Calculated properties

## Sr3WO6 (P21/c)
r2SCANh results
atomic volume: 14.7 Å^3/atom

## ZnNi3O7 (R-3)
r2SCAN+U results
shear modulus G: 50 GPa
modulus of elasticity in tension: 131 GPa

## triclinic Ca8Ni15O21(BO5)(O2)7 (No. 1)
r2SCAN+U results
remark: the magnetic order is undecided
magnetic moment: 0.05 Bohr magnetons per atom

## NiMnSn2O6 (R-3)
r2SCAN+U results
bulk elastic modulus: 171 GPa

## orthorhombic Sn3VMo3SbO16 (No. 35)
DFT-r2SCAN results
D_calc: 6.39 g/cm^3
signed distance to the hull of all other phases (positive above): 81 meV/atom
cohesive energy per atom: 5.24 eV atom⁻¹
Fermi-level density of states: 0.27 per eV per atom

## KZnAs (P4/nmm)
r2SCAN+rVV10 results
shear modulus G: 20 GPa
modulus of elasticity in tension: 51 GPa

## monoclinic K6FeSb5S12 (No. 5)
DFT-HSE06 results
calculated direct gap E_g^dir: 1.95 eV
calculated band gap including spin-orbit coupling: 1.94 eV

## Lu4SeSI4 (R-3m)
r2SCAN+D4 results
formation energy from the elements: -1.61 eV atom⁻¹

## cubic Y4CuTe3 (No. 221), (100) surface, slab: large
learned potential, on a structure that it relaxed and DFT didn't results
MLIP adsorption energy of H (MLIP-relaxed structure, no DFT relaxation): -0.79 eV
MLIP adsorption energy of S (MLIP-relaxed structure, no DFT relaxation): -2.93 eV
MLIP-predicted adsorption energy difference (H minus S) at the MLIP-optimized geometry without DFT reoptimization: 2.14 eV

## Ti2Cd3Al (Cmcm)
DFT-r2SCAN results
D_calc: 6.72 g/cm^3
signed distance to the hull of all other phases (positive above): 124 meV/atom
cohesive energy per atom: 2.74 eV atom⁻¹
Fermi-level density of states: 0.67 per eV per atom

## K4HgMo3O12 (C2/c)
DFT-r2SCAN results
atomic volume: 18.0 Å^3/atom

## Sr2LaSc4Sb4S3 (I4/mmm)
DFT-r2SCAN results
magnetic moment: 0.00 Bohr magnetons per atom

## triclinic Bi4GaGe4O14(AsO4) (No. 1)
r2SCANh results
calculated band gap including spin-orbit coupling: 3.13 eV
D_calc: 6.18 g/cm^3
signed distance to the hull of all other phases (positive above): 49 meV/atom

## CuFeS2 (I-42d)
DFT-r2SCAN results
D_calc: 4.24 g/cm^3
signed distance to the hull of all other phases (positive above): -40 meV/atom
cohesive energy per atom: 4.15 eV atom⁻¹
expt.: density = 4.2 g/cm³

## c-boron arsenide
G0W0@r2SCAN results
calculated E_g (G0W0): 2.06 eV
expt.: band gap = 1.83 eV (zincblende, single crystal, UV-Vis transmission)

## monoclinic Cs2Mg3HfSe6 (No. 14)
r2SCAN+rVV10 results
atomic volume: 28.8 Å^3/atom

## orthorhombic CuMg3AlTe5 (No. 21)
r2SCAN+rVV10 results
D_calc: 4.34 g/cm^3
signed distance to the hull of all other phases (positive above): 19 meV/atom
cohesive energy per atom: 3.34 eV atom⁻¹

## trigonal Li3LaN2 (No. 164)
DFT-r2SCAN results
bulk elastic modulus: 100 GPa

## Ti3W4C7 (P3m1)
DFT-r2SCAN results
formation energy from the elements: -0.49 eV atom⁻¹

## orthorhombic sodium cuprate(III) (NaCuO2) (No. 63)
DFT-r2SCAN results
bulk elastic modulus: 56 GPa

## orthorhombic Th4TiN5 (No. 71), dilute O dopant
DFT-r2SCAN results
N-site substitutional solution enthalpy of O: -5.33 eV
solution energy of O on the N site at saturation: 0.69 eV
relaxation volume of O on the N site: -1.4 Å^3

## orthorhombic VFe3B4 (No. 25), (001) surface
DFT-r2SCAN results
surface formation energy: 2.56 J/m²

## tetragonal Sc3V2Mn4N3 (No. 139)
DFT-r2SCAN results
magnetic moment: 0.00 Bohr magnetons per atom

## LaNb2O6 (Pmma), (010) surface
DFT-r2SCAN results
E_vac − E_F: 4.82 eV

## orthorhombic Sr2Bi2O5 (No. 62)
G0W0@r2SCAN results
calculated difference between the direct and fundamental G0W0 band gaps without excitonic effects: 0.05 eV

## YCu4P2 (P42/mnm)
DFT-r2SCAN results
atomic volume: 14.0 Å^3/atom

## cubic Y2Co2O7 (No. 227)
DFT-r2SCAN results
calculated band-gap energy: 0.62 eV

## orthorhombic FeTeS (No. 31)
DFT-r2SCAN results
calculated band-gap energy: 0.73 eV

## tetragonal Cs2RbYH5F (No. 107), (110) surface
DFT-r2SCAN results
surface formation energy: 0.24 J/m²

## rhombohedral sodium molybdate (Na2MoO4) (No. 148)
DFT-r2SCAN results
magnetic moment: 0.00 Bohr magnetons per atom

## orthorhombic Sn3GeSe4 (No. 26)
r2SCAN+rVV10 results
formation energy from the elements: -0.41 eV atom⁻¹

## hexagonal Ca2ThF6 (No. 194), (21-30) surface
r2SCAN+rVV10 results
surface formation energy: 0.67 J/m²